Compound & Space group & System & Theory & Remark & Cell volume per atom [Å3/atom] & experimental value \\
\hline
NaHCl$_{2}$ & #58 & +4.5% uniaxial deformation along [010] & HSE06 hybrid DFT & - & 21.9 & - \\
Zr$_{2}$PtRu$_{3}$Si$_{4}$ & #115 & - & r2SCAN meta-GGA & - & 15.7 & - \\
ScTi$_{5}$Fe$_{4}$Cu$_{2}$ & #139 & - & MACE-MPA-0 (machine-learned potential) & - & 13.7 & - \\
FePtAl$_{2}$ & #123 & - & GGA-PBEsol & - & 12.7 & - \\
In$_{4}$GaSb$_{5}$ & #82 & - & CHGNet 0.3.0+D3(BJ) (machine-learned potential) & - & 33.8 & - \\
NaAgSe & #67 & - & GGA-PBEsol & - & 26.7 & - \\
K5CoSeO2 & P4/mmm & - & r2SCAN meta-GGA & - & 27.2 & - \\
YWAs3 & P21/m & - & r2SCAN meta-GGA & - & 30.1 & - \\
MgCdZn5O7 & R3m & at 7.5 GPa & GGA-PBEsol & - & 11.8 & - \\
ErMoO4 & I41/amd & - & MACE-MPA-0 (machine-learned potential) & - & 14.6 & - \\
C$_{10}$H$_{8}$N$_{2}$S$_{2}$ & #14 & at a pressure of 1.5 GPa & r²SCAN+D3(BJ) & doubtful: the cell isn't fully relaxed & 9.6 & C10H8N2S2 (P21/c) at ambient pressure: volume = 10.94 Å³/atom (153 K, diffraction) \\
ZnGa2Se4 & Fd-3m & -1.5% uniaxial strain along [110] & PET-OMat-S (machine-learned potential) & - & 22.6 & - \\
PtV$_{2}$S$_{2}$Se$_{4}$ & #12 & - & rVV10 & - & 20.0 & - \\
ilmenite lithium niobate & - & +2.25% uniaxial deformation along [1$\bar{1}$00] & r2SCAN meta-GGA & - & 11.2 & unstrained LiNbO3 (R-3): volume = 11.26 Å³/atom (diffraction) \\
Sn$_{3}$SeTe$_{2}$ & #15 & biaxially strained by -2.4% in the (001) plane & PET-OMAD-S (machine-learned potential) & - & 28.9 & - \\
SiZrTi$_{2}$O$_{8}$ & #89 & - & r2SCAN meta-GGA & - & 9.6 & - \\